At the r2SCAN level, trigonal CaInAlCl₆ (calcium indium aluminum chloride) (P312) shows a density of 2.486 g/cc, an average nearest-neighbor distance of 2.482 Å, a lattice parameter along the a axis of 6.691 Å, a c of 6.799 Å and a mean shortest distance from Cl to any other atom of 2.345 Å. According to r2SCAN, orthorhombic intermetallic Mo₂Ru₃Al₂Rh (Amm2) has a density of 9.514 g/cc, an average nearest-neighbor distance of 2.583 Å, a lattice parameter along the a axis of 4.339 Å, a b lattice parameter of 5.609 Å, a c of 9.353 Å and an average distance from the Al site to its 12 nearest neighbors of 2.718 Å. At the r2SCAN level, rhombohedral Rb₂InBiCl₆ (rubidium indium bismuth chloride) (R3) shows a density of 3.339 g/cc, an average nearest-neighbor distance of 2.877 Å, a lattice parameter along the a axis of 7.947 Å and an average distance from the Rb site to its 6 nearest neighbors of 3.391 Å. At the PBEsol level, cubic Zn₂FeH₆ (zinc iron hydride) (Fm-3m) shows a density of 5.447 g/cc, an average nearest-neighbor distance of 1.682 Å, a lattice parameter along the a axis of 6.170 Å and an average distance from the Zn site to its 12 nearest neighbors of 2.182 Å. At the r2SCAN level, trigonal Ti₅VC₆ (titanium vanadium carbide) (P-3m1) shows a density of 5.062 g/cc, an average nearest-neighbor distance of 2.140 Å, a lattice parameter along the a axis of 3.037 Å, a c of 14.88 Å and an average distance from the Ti site to its 6 nearest neighbors of 2.156 Å. Measurements on HgCdC4N4S4 (I-4) find a density of 3.3 g/cm³ (single crystal, measured density) and a = 11.487 Å (X-ray diffraction). At the r2SCAN level, tetragonal HgCdC₄N₄S₄ (I-4) shows a density of 3.160 g/cc, an average nearest-neighbor distance of 1.476 Å, a lattice parameter along the a axis of 11.62 Å and an average distance from the Cd site to its 4 nearest neighbors of 2.178 Å. At the r2SCAN level, tetragonal intermetallic ZrTa₂Mo (P4/mmm) shows a density of 12.28 g/cc, an average nearest-neighbor distance of 2.830 Å, a lattice parameter along the a axis of 3.244 Å, a c of 7.056 Å and an average distance from the Ta site to its 13 nearest neighbors of 3.018 Å. According to r2SCAN, HfAu2Ga (P4/mmm) has a density of 14.75 g/cc, an average nearest-neighbor distance of 2.852 Å, a lattice parameter along the a axis of 3.190 Å, a c of 7.103 Å and an average distance from the Ga site to its 12 nearest neighbors of 2.951 Å. According to PBEsol, CsNaSe (P42/mmc) has a density of 3.289 g/cc, an average nearest-neighbor distance of 3.377 Å, a lattice parameter along the a axis of 5.551 Å, a c of 7.696 Å and an average distance from the Na site to its 4 nearest neighbors of 3.377 Å. At the r2SCAN level, InAl2GaN2Sb2 (Pm) shows a density of 5.382 g/cc, an average nearest-neighbor distance of 2.159 Å, a lattice parameter along the a axis of 6.065 Å, a b lattice parameter of 3.866 Å, a c of 6.713 Å and a conventional unit-cell parameter β of 90.89 degrees. In experiments on unstrained ZrC (cubic, Fm-3m), the density is 6.6 g/cm³ (293 K). At the r2SCAN level, cubic zirconium carbide (+3% biaxial strain parallel to (110)) shows a density of 6.269 g/cc, an average nearest-neighbor distance of 2.375 Å, a d_min(C–first shell) of 2.375 Å, a largest C–ligand distance in the first coordination shell of 2.426 Å and a strain along the (110) plane normal of -1.422 %. At the PBEsol level, monoclinic Be₄SO₃ (Cm) shows a density of 2.798 g/cc, an average nearest-neighbor distance of 1.706 Å, a lattice parameter along the a axis of 10.62 Å, a b lattice parameter of 2.904 Å, a c of 5.021 Å and a conventional unit-cell parameter β of 117.1 degrees.